Simulation summary

* cubic Fe (iron) (space group #225): MEAM (force field) bulk elastic modulus 172 GPa [experimental value: Fe (Im-3m): bulk modulus = 170 GPa (isothermal)]
* rutile SnO2 (space group P42/mnm), In substituting for Sn, 1 in 8: GGA-PBE (remark: doubtful: it includes the strain energy of another functional's geometry) substitution energy 1.86 eV
* L10 NiFe(110) surface, 10.5 Å film: GGA-PBEsol (remark: doubtful) degree of spin polarisation around EF -60.62 %
* monoclinic Na2LiSc3N3Cl3 (space group #8): revPBE (remark: doubtful) electron effective mass 1.03 m0
* Mn2AuAl (space group Pmmm), (110) surface, 9.0 Å film: GGA-PBEsol surface energy per unit area 1.51 J m⁻²
* cubic CaCd3(111) surface (space group #221), 13.2 Å film: PET-OMat-S (machine-learned potential) surface energy per unit area 0.42 J m⁻²
* tetragonal Fe2CoNi(110) surface (space group #123), 6.0 Å film: DFT-LDA surface energy per unit area 2.50 J m⁻²
* WC-type niobium nitride(11-20) surface (space group #187), 11.8 Å film: RPBE electronic DOS in a window of about ±0.2 eV centered on the Fermi energy 0.423 states/eV per atom
* triclinic Pd4Te3SeS4 (space group #1): PET-OMAD-S+D3(BJ) (machine-learned potential) (remark: doubtful: it relaxed to a cell whose proportions differ from the given one's by over 8%) average volume per atom 20.5 Å3/atom
* TiMoAl6 (space group C2/m), (010) surface, 3.8 Å film: PET-OMat-S (machine-learned potential) surface energy per unit area 1.73 J m⁻²
* H4NF phase I, sulfur-for-nitrogen substitution, 1 in 6: PBEsol0 (remark: doubtful) total magnetization of the cell 0.500 Bohr magnetons, maximum local spin moment 0.006 Bohr magnetons
* cubic ZnCdAl4O8 (space group #216), neutral cadmium antisite on the aluminum site, 28-atom cell: HSE03 calculated occupied-unoccupied gap 0.163 eV, maximum local spin moment 0.157 Bohr magnetons
* N-phase sodium niobate(11-20) surface, 5.5 Å film: PET-MAD-S 1.6 (machine-learned potential) surface energy per unit area 0.85 J m⁻²
* orthorhombic Ga2AlAs3(100) surface (space group #44), 8.1 Å film: GGA-PBE electron affinity (EA) 3.99 eV
* B1 lead selenide(110) surface, 13.2 Å film: RPBE electron affinity (EA) 3.51 eV [experimental value: PbSe (Fm-3m): electron affinity = 4.2 eV]
* Co (space group Fm-3m), Ru substituting for Co, 1 in 27: GGA-PBEsol substitution energy 0.85 eV
* rhombohedral Zn3CdCl8 (space group #166), 2D sheet, 1 layer: r2SCAN+D3(BJ) cleavage energy Ecl 0.21 J m⁻²
* orthorhombic NiGe (space group Pnma): SevenNet-l3i5 (machine-learned potential) average volume per atom 13.6 Å3/atom [experimental value: volume = 13.40 Å³/atom (diffraction)]
* tetragonal NbV4Si3 (space group #140): revTPSS calculated VBM–CBM gap 0.00 eV
* 4H-tin disulfide (space group #186), 2D sheet, 3 layers: PBE+D3(BJ) cleavage energy Ecl 0.33 J m⁻²
* rock-salt LiCl (space group Fm-3m): PBE+D3(BJ) calculated VBM–CBM gap 6.37 eV [experimental value: band gap = 9.4 eV (NaCl structure)]
* tetragonal BaNiS2(100) surface (space group #129), 4.4 Å film: PET-OMAD-S (machine-learned potential) surface energy per unit area 0.63 J m⁻²
* CaCl2-type titanium dioxide, under -1.5% of biaxial strain in the (100) plane: HSEsol calculated widest DOS gap near the Fermi level EF 3.370 eV, calculated occupied-unoccupied gap 3.370 eV [experimental value: unstrained TiO2 (phase not stated): band gap = 3.0 eV (bulk)]
* IrNiSi2 (space group Pmn21), Pt substituting for Ni, 25% Pt: r2SCAN meta-GGA electronic DOS in a window of about ±0.4 eV centered on the Fermi energy 0.185 states/eV per atom
* LiNbO3-type lithium tantalate: SevenNet-l3i5+D3(BJ) (machine-learned potential) average volume per atom 10.6 Å3/atom [experimental value: volume = 10.56 Å³/atom (diffraction)]
* CaCl2-type calcium bromide (space group #58), selenium-for-bromine substitution, 1 in 16: GGA-PBEsol lattice constant a 6.459 Å, cell length b 6.856 Å, lattice constant c 4.300 Å, ⟨d⟩ from the doped site to its 3 NNs 2.903 Å, ΔV_atom/V_atom -0.671 %
* rhombohedral Hf2Zr2C3N (space group #160): LAK electronic DOS in a window of about ±0.4 eV centered on the Fermi energy 0.135 states/eV per atom
* Li3AlGa2O6 (space group C2/m): MACE-MPA-0 (machine-learned potential) VRH shear modulus G 87.62 GPa, VRH Young's modulus 217.0 GPa, highest zone-center phonon frequency of the computed cell 590.8 cm⁻¹, energy of mixing ΔE_mix (reference states: LiGaO2 and LiAlO2, both in space group R-3m) 2.358 meV/atom, Poisson's ratio (Hill) 0.238, speed of sound (longitudinal, polycrystalline) 7.582 km s⁻¹
* MoSi2-type Ti2Zn(110) surface, 4.3 Å film: MACE-MPA-0 (machine-learned potential) surface energy per unit area 1.52 J m⁻²
* rhombohedral InAlSb2 (space group #160): HSE06 hybrid DFT calculated widest DOS gap near the Fermi level EF 1.309 eV, calculated occupied-unoccupied gap 1.309 eV
* monoclinic Zr2TiNbN4(010) surface (space group #12), 7.9 Å film: GGA-PBE surface energy per unit area 2.48 J m⁻²
* K3Na3Sb2O8 (space group P2): MACE-MPA-0+D3(BJ) (machine-learned potential) polycrystalline transverse sound velocity 2.277 km s⁻¹, Debye temperature ΘD from the average sound velocity 310.3 K